Computed values

Q: What does PET-MAD-S 1.6 (machine-learned potential) give for fluorite-type LuH2 (Fm-3m)?
A: The shear modulus (VRH average) is 88.44 GPa, the Hill-averaged Young's modulus is 200.5 GPa, the C11 is 194.8 GPa, the C12 is 39.44 GPa, the C44 is 96.45 GPa and the polycrystalline Poisson's ratio ν (Hill average) is 0.134.

Task: estimate the WC result for MoAg (Cmmm) (-2.4% biaxial strain in the (010) plane).
Answer: calculated Eg 0.00 eV

Q: What does r²SCAN+rVV10 give for trigonal YGa₂N₃ (No. 164)?
A: The calculated Eg is 1.57 eV.

Task: estimate the rev-vdW-DF2 result for monoclinic molybdenum dibromide dioxide (No. 9) (under +3% shear between [001] and [010]).
Answer: calculated Eg 1.07 eV

Q: What does PBE+D3(BJ) give for cubic Cs₂PbF₆ (No. 225) (at p = 2 GPa)?
A: The calculated Eg is 3.94 eV.

Task: estimate the PBEsol result for orthorhombic Sr₂HfTiO₆ (No. 25) (-1.2% (001) biaxial strain).
Answer: ΔE vs. the undeformed cell 4.170 meV per atom and average of the two in-plane principal stresses (tension taken as positive) -4.081 GPa

Q: What does PBE give for cubic Cs₂CuAsBr₆ (No. 225)?
A: The E_form is -1.05 eV/atom.

Task: estimate the rev-vdW-DF2 result for trigonal Zr₂SSe₃ (No. 156).
Answer: lattice constant a 3.741 Å, lattice constant c 12.16 Å, crystal density 5.084 g cm⁻³ and average nearest-neighbor distance ⟨dNN⟩ 2.652 Å

Q: What does LDA give for SbAlSeTe2 (R3m)?
A: The calculated Eg is 0.00 eV.

Q: What does mBJ give for InGa2AlSb4 (Cm)?
A: The calculated lowest direct bandgap is 0.595 eV.

Q: What does PBEsol give for tetragonal Ti₃MoRuCo (No. 99)?
A: The density of electronic states g(E) within roughly 0.2 eV on either side of the Fermi level is 0.778 states/eV per atom, the spin polarisation near the Fermi level is -8.51 % and the max. atomic spin moment ms is 0.406 μ_B.

As measured, CaO (Fm-3m) has an electronic permittivity of 3.33 (rocksalt) and a refractive index of 1.838 (free lime in clinker).
Q: What does PBEsol give for rock-salt CaO (Fm-3m)?
A: The average high-frequency dielectric constant is 3.852, the static refractive index n(0) averaged over directions is 1.963 and the ne − no is 0.000.

Q: What does PBE0@PBE give for trigonal Zn₈S₇Se (No. 156) (ε_[0001] = +1%, uniaxial)?
A: The calculated lowest direct bandgap is 3.578 eV.

Task: estimate the PBE result for monoclinic CaAu₂ZrS₄ (No. 7) (remark: doubtful: it includes the strain energy of another functional's geometry).
Answer: E_form -1.00 eV/atom

Task: estimate the LDA result for RhCo (P-6m2) (+2% biaxial strain in the (0001) plane).
Answer: density of electronic states g(E) within roughly 0.2 eV on either side of the Fermi level 1.632 states/eV per atom, average Fermi velocity 2.796 10⁵ m/s, spin polarisation near the Fermi level 20.84 % and max. atomic spin moment ms 1.500 μ_B

Task: estimate the CHGNet 0.3.0 (machine-learned potential) result for tetragonal AuTa (No. 123) (in the AuCu lattice).
Answer: C11 461.3 GPa, C12 373.2 GPa, C13 420.9 GPa, C33 417.0 GPa and C44 180.4 GPa

Task: estimate the LDA result for hexagonal boron nitride (-1.5% (0001) biaxial strain).
Answer: ΔE vs. the undeformed cell 14.21 meV per atom and average of the two in-plane principal stresses (tension taken as positive) -17.93 GPa

Q: What does GFN1-xTB (tight binding) give for RuCo3Si8 (R-3m) (+2.4% biaxial strain in the (0001) plane)?
A: The volume per atom is 14.6 Å3/atom.

Task: estimate the vdW-DF-cx result for monoclinic CrVTe₄ (No. 10) (under +3.6% shear between [010] and [001]).
Answer: density of electronic states g(E) within roughly 0.2 eV on either side of the Fermi level 0.747 states/eV per atom, spin polarisation near the Fermi level 68.25 %, max. atomic spin moment ms 2.727 μ_B, ΔE vs. the undeformed cell 2.514 meV per atom and shear stress 0.880 GPa

Q: What does rev-vdW-DF2 give for orthorhombic tin selenide (No. 62) (under uniaxial strain of +1.5% in the [100] direction, other dimensions fixed) (remark: doubtful: the k-points may have missed a band edge, or a crossing of bands)?
A: The average electron effective mass is 0.22 m0.

Task: estimate the r2SCAN result for Zn2HfGeO6 (R3) (at 4 GPa).
Answer: volume per atom 10.3 Å3/atom

Task: estimate the MACE-MPA-0 (machine-learned potential) result for rhombohedral AlYLu₂O₆ (No. 155).
Answer: E_form -3.39 eV/atom

As measured, YNbO4 (C2/c) has a volume of 12.36 Å³/atom (diffraction).
Q: What does PBEsol give for triclinic yttrium niobate (No. 2)?
A: The volume per atom is 12.2 Å3/atom.

Q: What does LDA give for trigonal SnSi₄C₅ (No. 156) (+0.75% (0001) biaxial strain)?
A: The calculated lowest direct bandgap is 2.414 eV.